Formula; Symmetry; Method; Result; observed
OsSe6; P-3m1; r2SCAN+rVV10; E_form 0.16 eV per atom; -
IrO(AsO4); P1; r2SCAN+rVV10; E_form -0.96 eV per atom; -
CaTaWC; Amm2; r2SCAN; magnetic moment per atom 0.01 Bohr magnetons per atom; -
LiCdCo2Mn4S8; P-42m; r2SCAN; "density 3.59 g/cm^3; signed distance to the hull of all other phases (positive above) 43 meV per atom; atomisation energy per atom 3.94 eV per atom; electronic DOS g(E_F) 0.42 per eV per atom"; -
SrAl2Si2O8 (strontium aluminosilicate); P-4; r2SCAN; calculated E_g 5.65 eV; -
Ta2O2N; P-3; r2SCAN; E_form -2.18 eV per atom; -
Y2MoO5; P2/m; r2SCAN; E_form -3.23 eV per atom; -
BaCu3NbO5; P-1; r2SCAN; magnetic moment per atom 0.00 Bohr magnetons per atom; -
CuPdO2; Cmme; r2SCAN+U; E_form -0.76 eV per atom; -
FeScO3; P63/mmc; r2SCAN+U; "maximum local magnetic moment 3.81 μ_B; net magnetization 0.00 T; energy gain of the FM state over the most stable alternative spin configuration -217 meV per magnetic atom"; FeScO3 (R3c): ordered moment 3.71 μB (for Fe, roughly, at 5 K)
FeNiSi(112); Pnma; r2SCAN; vacuum work function 4.76 eV; -
Fe2O3; I41/amd; r2SCAN+U; "maximum local magnetic moment 3.91 μ_B; net magnetization 1.04 T; energy gain of the FM state over the most stable alternative spin configuration -168 meV per magnetic atom"; "Fe2O3 (α, corundum, R-3c): ordered moment 5 μB (for Fe, approximate, neutron diffraction); Fe2O3 (γ (maghemite)): saturation magnetisation 0.503 T (bulk)"